Simulation summary

Within HSE06, Ga5FeLa [P4/mmm] (remark: not the ground state; doubtful) is found to have a cell volume per atom of 18.6 A^3/atom.

Al2In5Sb7 [I-4m2] was studied in r²SCAN+SOC (remark: doubtful: it includes the strain energy of another functional's geometry), where its ΔEf equals -0.25 eV atom⁻¹.

Within r2SCAN, Zn2Ir4TiHf [P4/mmm] is found to have a DOS within ~0.2 eV of EF of 0.107 states/eV per atom.

AuAg2RbS2 [C2/m] (-0.8% isotropic strain within the (010) plane) was studied in PET-OMat-S (machine-learned potential), where its cell volume per atom equals 30.5 A^3/atom.

B2 CoAl [Pm-3m] was studied in r²SCAN+rVV10, where its DOS within ~0.4 eV of EF equals 0.454 states/eV per atom.

β-MoB [Cmcm] (+0.5% biaxial strain in the (010) plane) was studied in HSE06, where its cell volume per atom equals 10.2 A^3/atom. When unstrained MoB (I41/amd) is measured, the volume is 10.23 Å³/atom (diffraction).

Within HSE06, VB2 [R-3m] (-0.8% axial strain in the [0001] direction) is found to have a cell volume per atom of 8.1 A^3/atom. When unstrained VB2 (P6/mmm) is measured, the volume is 7.93 Å³/atom (295 K, diffraction).

SnHf3O8 [P-43m] was studied in r2SCAN, where its cell volume per atom equals 11.1 A^3/atom.

Within AM05, In4PAsSb2 [P3m1] is found to have a ΔEf of -0.10 eV atom⁻¹.

Li4CuNBrCl [Imm2] was studied in GW (G0W0 from r²SCAN), where its calculated bandgap energy equals 2.22 eV.

Within PBEsol, GaAl2Zr [P4/mmm] is found to have a Debye characteristic temperature from elastic data of 427.2 K.

Ba2YO4 [I4/mmm] (on the lattice of Ba2InO4) was studied in HSE06, where its calculated bandgap energy equals 0.00 eV.